Crystal & Symmetry & Case & Theory & Theoretical direct gap E_g,dir [eV] & measured \\
\hline
copper tungsten sulfide (Cu₂WS₄) & - & 2D slab & DFT (PBEsol) & 2.012 & - \\
CdI2 & R-3m & - & HSE06@PBE & 2.961 & CdI2 (P63mc): smallest direct gap 3.8 eV (at an unstated temperature, by optical reflectivity, on a single crystal) \\
lutetium yttrium gallium oxide (LuYGa₂O₆) & P4/mmm & - & DFT (PBE) & 3.085 & - \\
barium scandium titanium oxide (BaSc₂TiO₆) & R32 & - & PBE0 & 4.236 & - \\
stibnite (Sb₂S₃) & Pnma & with the lattice vectors of Sb₂Se₃ & HSE06@PBE & 1.906 & unstrained Sb2S3 (Pnma): smallest direct gap 1.72 eV (single crystal, direct, optical absorption) \\
LaAgOSe & P3m1 & on the lattice of LaAgOTe & HSE06 hybrid DFT & 0.577 & - \\
hexagonal WO₃ & P6/mmm & - & DFT (PBE) & 1.414 & WO3 (P21/c): smallest direct gap 3.5 eV (direct optical gap, photoelectrochemical) \\
cuprite (Cu₂O) & - & +3% strain along [111], no Poisson relaxation & HSEsol & 1.924 & unstrained Cu2O (cuprite, Pn-3m): band gap 2.2 eV \\
zinc-blende CuI & - & - & GFN1-xTB (tight binding) & 2.678 & band gap 2.95 eV \\
rubidium lead tin bromide (Rb₂PbSnBr₆) & P4/mmm & - & HSE06@PBE & 1.636 & - \\
Na2LiAg2F5 & Imm2 & at 12 GPa & DFT (PBE) & 1.465 & - \\
InSe & - & sheet & DFT-LDA & 1.735 & - \\
Pb6TeS2Se3 & Cm & - & DFT (PBE) & 0.920 & - \\
indium aluminum oxide (InAlO₃) & C2/m & - & HSE06@PBE & 3.992 & - \\
Al₂PAs & Cm & ε_biax = -0.8% in the (001) plane & HSE06@PBE & 2.506 & - \\
ScBiO3 & R32 & - & r2SCAN meta-GGA & 2.643 & - \\
beta-tridymite SiO2 & P63/mmc & +0.8% biaxial strain in the (10-10) plane & HSE06@PBE & 7.152 & unstrained SiO2 (P42/mnm): optical gap 8.75 eV (single crystal, 290 K, optical absorption threshold) \\
SnSiO₄ & P2 & ε_biax = -2.4% in the (100) plane & HSE06@PBE & 3.975 & - \\
tungsten molybdenum sulfide (WMoS₄) & P-3m1 & - & vdW-DF2 & 1.228 & Mo0.5W0.5S2 (alloy, 2H, P63/mmc): smallest direct gap 1.94 eV (80 K, reflectance spectroscopy) \\
cubic BaCl2 & Fm-3m & +1.5% uniaxial strain along [001], other dimensions held & r2SCAN meta-GGA & 6.058 & - \\
SnSi2Ge3 & Cc & +0.75% biaxial strain in the (001) plane & HSE06@PBE & 0.895 & - \\
indium telluride (InTe) & P-6m2 & - & PBE0@PBE & 1.349 & InTe (tetragonal TlSe-type, I4/mcm): band gap 0.4 eV (77 K, scanning tunnelling spectroscopy) \\
Zn₂As₂O₇ & C2/m & +2.4% (010) biaxial strain, out-of-plane dimension fixed & PBE+D3(BJ) & 1.877 & - \\
copper aluminum titanium oxide (CuAlTi₂O₆) & R3 & +2.4% (0001) biaxial strain, out-of-plane dimension fixed & HSEsol & 2.268 & - \\
magnesium cadmium zinc sulfide (MgCd₂ZnS₄) & Pmmm & - & DFT (PBE) & 0.395 & - \\
barium strontium zirconium oxide (BaSr₂Zr₃O₉) & Cmmm & - & WC & 3.429 & - \\
SiSe2 & Ibam & - & GW (G0W0@PBE) & 3.147 & - \\
LaH₂F & P6/mmm & +2% strain along [11-20], no Poisson relaxation & HSE06@PBE & 3.163 & - \\
PbZn₅SeTe₅ & P3m1 & - & DFT (PBE) & 0.210 & - \\
HfSiO₄ & P2₁/c & - & DFT (PBE) & 3.188 & - \\
sodium lanthanum titanium oxide (NaLaTi₂O₆) & P4/mmm & - & GW (G0W0@PBEsol) & 3.803 & - \\
sodium telluride (Na₂Te) & P6₃/mmc & - & GW (G0W0@PBE) & 2.009 & - \\